compound	symmetry	case	functional	remark	result	measured
NaCl-type SrTe	-	at 4 GPa	GGA-PBEsol	-	κl,avg (300 K) 15.76 W/m-K; orientation-averaged phonon thermal conductivity at 300 K for isotopically pure material 16.25 W/m-K	-
tetragonal LaOCl	P4/nmm, tetragonal	-	r²SCAN+D4	-	atomic volume 19 A^3/atom	volume = 19.47 Å³/atom (293 K, diffraction)
rocksalt PbSe	-	+3% uniaxial strain along [001]	SCAN	-	atomic volume 30 A^3/atom	unstrained PbSe (Fm-3m): volume = 28.71 Å³/atom (diffraction)
tetragonal NiSi3P4	I-42m, tetragonal	-	GGA-PBE	-	atomic volume 18 A^3/atom	volume = 17.22 Å³/atom (diffraction)
tetragonal MgZnO2	P-4m2, tetragonal	+1.6% biaxial strain in the (100) plane	GGA-PBEsol	-	me* 0.26 mₑ	-
antifluorite Li2S	Fm-3m, cubic	at 10 GPa	GW (G0W0@PBE)	-	computed band gap Eg 4.8 eV	-
AlN	-	+2% biaxial strain in the (0001) plane	r²SCAN	-	hole conductivity effective mass (directional harmonic mean) 0.668 mₑ; strain energy 11.90 meV atom⁻¹; average in-plane stress (tensile positive) 9.092 GPa	-
α-Ti	P63/mmc	-	WC	without LO-TO splitting	highest Γ-point phonon frequency 193 cm^-1	-
tetragonal TiMoN	I-4m2, tetragonal	-	LDA	doubtful: it includes the strain energy of another functional's geometry	E_f -1.2 eV/atom	-
tetragonal Al2AsSb	P-4m2, tetragonal	-1.2% uniaxial strain along [001]	LDA	-	strain energy 0.717 meV atom⁻¹; σ_uniaxial (tensile > 0) -0.744 GPa	-
C54 TiSi2	Fddd, orthorhombic	at 8 GPa	LDA	-	atomic volume 13 A^3/atom	TiSi2 (Fddd) at ambient pressure: volume = 14.14 Å³/atom (diffraction)
rhombohedral ZrTaSi2	R-3m, rhombohedral	-	SevenNet-0 (machine-learned potential)	doubtful: it relaxed to a cell whose proportions differ from the given one's by over 8%; without LO-TO splitting	highest Γ-point phonon frequency 375 cm^-1	-
fluorite-type SnO2	Fm-3m	-	rev-vdW-DF2	-	atomic volume 12 A^3/atom	SnO2 (P42/mnm): volume = 11.91 Å³/atom (diffraction)
wurtzite BP	-	+2.4% biaxial strain in the (11-20) plane	GFN1-xTB (tight binding)	-	computed band gap Eg 2.2 eV	unstrained BP (adamantine, F-43m): band gap = 2.0 eV (300 K)
L12 PdCu3	-	+0.8% biaxial strain in the (001) plane	r²SCAN	-	atomic volume 12 A^3/atom	unstrained PdCu3 (Pm-3m): volume = 12.56 Å³/atom (diffraction)
hexagonal LiZnGe	P63mc, hexagonal	-	r²SCAN	-	computed band gap Eg 0.0 eV	-